First-principles data

[LDA] orthorhombic Ru3Ag in No. 65: electronic density of states near the Fermi level (within about 0.2 eV) = 1.334 states/eV per atom, Fermi velocity averaged over the Fermi surface = 3.563 10⁵ m/s
[LDA] orthorhombic TiW2NbC4 in No. 25, at 5 GPa: electronic density of states near the Fermi level (within about 0.2 eV) = 0.637 states/eV per atom
[LDA] trigonal In2GaSeS3 in No. 156, at 1.5 GPa: electronic density of states near the Fermi level (within about 0.2 eV) = 0.434 states/eV per atom
[PBEsol] InGaPSb in P3m1: electronic density of states near the Fermi level (within about 0.2 eV) = 0.184 states/eV per atom, Fermi velocity averaged over the Fermi surface = 3.535 10⁵ m/s
[optB88-vdW] W2MoGeSi5 in Cm, +3% uniaxial strain along [001]: electronic density of states near the Fermi level (within about 0.2 eV) = 0.137 states/eV per atom, strain energy = 12.68 meV/atom, axial stress under uniaxial loading (tensile positive) = 9.388 GPa
[LDA+SOC] B2 NiAl in Pm-3m, on the lattice of IrAl: electronic density of states near the Fermi level (within about 0.2 eV) = 0.460 states/eV per atom, Fermi velocity averaged over the Fermi surface = 6.681 10⁵ m/s, max. atomic spin moment ms = 0.000 μ_B
[r2SCAN] CdRuPSb in R3m: electronic density of states near the Fermi level (within about 0.2 eV) = 0.479 states/eV per atom, Fermi velocity averaged over the Fermi surface = 6.830 10⁵ m/s
[PBE] tetragonal MnCoPd3Ni3 in No. 99, +2% uniaxial strain along [001]: electronic density of states near the Fermi level (within about 0.2 eV) = 1.078 states/eV per atom, spin polarization around the Fermi energy = -64.41 %, max. atomic spin moment ms = 3.592 μ_B, strain energy = 1.885 meV/atom, axial stress under uniaxial loading (tensile positive) = 2.519 GPa
[r2SCAN] hexagonal close-packed Ni: electronic density of states near the Fermi level (within about 0.2 eV) = 1.505 states/eV per atom, Fermi velocity averaged over the Fermi surface = 2.590 10⁵ m/s, spin polarization around the Fermi energy = -80.57 %, max. atomic spin moment ms = 0.696 μ_B [experimental value: Ni (Fm-3m): ordered moment 0.62 μB (for Ni, neutron scattering)]
[LDA] TaReS2Te2 in P3m1, -0.75% biaxial strain in the (0001) plane: electronic density of states near the Fermi level (within about 0.2 eV) = 0.881 states/eV per atom
[PBEsol] L12 AuCu3 in Pm-3m, +0.8% biaxial strain in the (001) plane: electronic density of states near the Fermi level (within about 0.2 eV) = 0.285 states/eV per atom, strain energy = 0.633 meV/atom, mean in-plane stress σ∥ (positive = tensile) = 1.015 GPa
[PBEsol] Fe3Ga in Fm-3m, on the lattice of Fe3Si: electronic density of states near the Fermi level (within about 0.2 eV) = 0.850 states/eV per atom, Fermi velocity averaged over the Fermi surface = 2.339 10⁵ m/s, spin polarization around the Fermi energy = -14.72 %, max. atomic spin moment ms = 2.260 μ_B [experimental value: unstrained Fe3Ga (Fm-3m): ordered moment 1.7 μB (for Fe)]
[LAK] tetragonal Ba2ZrTaO6 in No. 123: electronic density of states near the Fermi level (within about 0.2 eV) = 0.204 states/eV per atom
[SCAN] orthorhombic HfTiNb2N4 in No. 25: electronic density of states near the Fermi level (within about 0.2 eV) = 0.435 states/eV per atom
[LDA] monoclinic SnPtTe4 in No. 12: electronic density of states near the Fermi level (within about 0.2 eV) = 0.449 states/eV per atom
[optB88-vdW] Ni3Au3Al2 in R3m, at 20 GPa: electronic density of states near the Fermi level (within about 0.2 eV) = 0.474 states/eV per atom